First-principles data

Compound & Space group & Theory & Result & observed \\
\hline
MnCoSi & Pnma & PBEsol & density of states within about 0.4 eV of the Fermi level 0.699 states/eV per atom; spin polarisation near the Fermi level -21.43 %; largest spin moment on one atom 2.695 μB & ordered moment = 2.6 μB (for Mn, 4.2 K, neutron diffraction) \\
SrAlSi & P-6m2 & PBE & density of states within about 0.4 eV of the Fermi level 0.388 states/eV per atom & - \\